orthorhombic NiGd [Cmcm, #63] by B3LYP => spin moment of Gd 7.10 μB, spin moment of Ni 0.09 μB; vs experimental value: ordered moment = 0.11 μB (orthorhombic CrB type, for Ni, 25 K, Ni L2)
green phase Gd211 by PBE0 => spin moment of Gd 6.88 μB, spin moment of Cu 0.71 μB
Gd(NO3)(OH)2 [P21] by r²SCAN+D3 => spin moment of Gd 6.89 μB
tetragonal Rh2GdSi2 [I4/mmm, #139] by optB86b-vdW => spin moment of Gd 7.00 μB
orthorhombic GdSi (gadolinium monosilicide) [Pnma, #62] by vdW-DF3-opt2 => spin moment of Gd 7.03 μB
cubic Laves phase Pt2Gd by DFT-HSE06 => spin moment of Gd 7.09 μB
monoclinic Ca4GdO(BO3)3 (gadolinium calcium oxyborate) [Cm, #8] by RPBE => spin moment of Gd 6.79 μB
orthorhombic ZnGd2BaO5 [Pnma, #62] by PBE0 => spin moment of Gd 6.88 μB
GdRu2 [P63/mmc] by BEEF-vdW => spin moment of Gd 7.00 μB, spin moment of Ru 0.20 μB
cubic GdN (gadolinium mononitride) [Fm-3m, #225] by LAK => spin moment of Gd 6.97 μB; vs experimental value: GdN (Fm-3m): ordered moment = 7 μB (film, 79.4 nm, for Gd, SQUID saturation magnetisation)
orthorhombic Gd2Ba3P4S16 [Pbcn, #60] by optB88-vdW => spin moment of Gd 6.89 μB
orthorhombic PtGd [Pnma, #62] by r²SCAN0 => spin moment of Gd 7.11 μB
GdPd3 [Pm-3m] by HSE06+D3 => spin moment of Gd 7.02 μB